First-principles data

Q: What does PBE0 give for cubic barium zirconium oxide?
A: The atomic volume is 14.7 Å3/atom.
As measured, it has a volume of 14.73 Å³/atom (diffraction).

Task: estimate the HSE06 result for YCuAs2 [P21/m].
Answer: computed bandgap energy 0.00 eV

Task: estimate the r²SCAN+U result for double perovskite La2CoPtO6.
Answer: density 8.25 g cm⁻³ and signed distance to the hull of all other phases (positive above) -37 meV/atom

Task: estimate the r²SCAN+U result for KMnF4 [R-3].
Answer: computed bandgap energy 2.03 eV

Q: What does PET-MAD, harmonic (on a structure that the potential relaxed and DFT didn't) give for NbNS [R-3m]?
A: The wavenumber of the lowest-lying q = 0 optical phonon computed with an ML potential (negative for an unstable mode) is 103 cm^-1, the highest zone-centre mode wavenumber from an ML force field neglecting LO/TO splitting is 587 cm^-1, the lowest phonon frequency at cell-doubling wavevectors from a machine-learning potential (negative if imaginary) is 15 cm^-1, the frequency of the most unstable phonon mode with a machine-learned interatomic potential (negative, or 0 if all modes are stable) is 0 cm^-1, the highest phonon wavenumber calculated with a machine-learning force field is 648 cm^-1 and the average phonon frequency from a machine-learning interatomic potential is 326 cm^-1.

Q: What does r2SCAN give for CsTlCd2Cl6 [P-6m2]?
A: The density is 4.38 g cm⁻³, the signed distance to the hull of all other phases (positive above) is 33 meV/atom and the cohesive energy is 2.80 eV/atom.

Task: estimate the r²SCAN linear response, mean field result for Li2FeTiO4 [Cm].
Answer: Néel temperature in the mean-field approximation (linear response) 390 K

Q: What does PBE give for Sr3(BO3)P [P63/mmc]?
A: The E_f is -2.33 eV/atom.

Task: estimate the r2SCAN result for calcium superoxide [P42/mnm].
Answer: atomic volume 15.0 Å3/atom

Task: estimate the r2SCAN result for Pd3Zn4 [I4/mmm].
Answer: density 9.90 g cm⁻³, signed distance to the hull of all other phases (positive above) 20 meV/atom, cohesive energy 3.11 eV/atom and density of states at the Fermi energy 0.28 per eV per atom

Q: What does r2SCAN give for Mg(OH)2·H2O [Cc]?
A: The density is 1.95 g cm⁻³, the signed distance to the hull of all other phases (positive above) is 33 meV/atom and the cohesive energy is 3.97 eV/atom.

Q: What does r²SCAN+U give for vanadium oxide dichloride [Ama2]?
A: The density is 2.88 g cm⁻³ and the signed distance to the hull of all other phases (positive above) is 23 meV/atom.
As measured, VOCl2 (Immm) has a density of 2.88 g/cm³ (293 K, pycnometry).